Cs3Cu2Cl5 (Pnma): calculated and measured properties

### Volume
| source | value | notes |
|---|---|---|
| r2SCAN+rVV10 | 30.61 Å³/atom | calculated |
| r2SCAN | 32.07 Å³/atom | calculated |
| experiment | 31.67 Å³/atom | diffraction |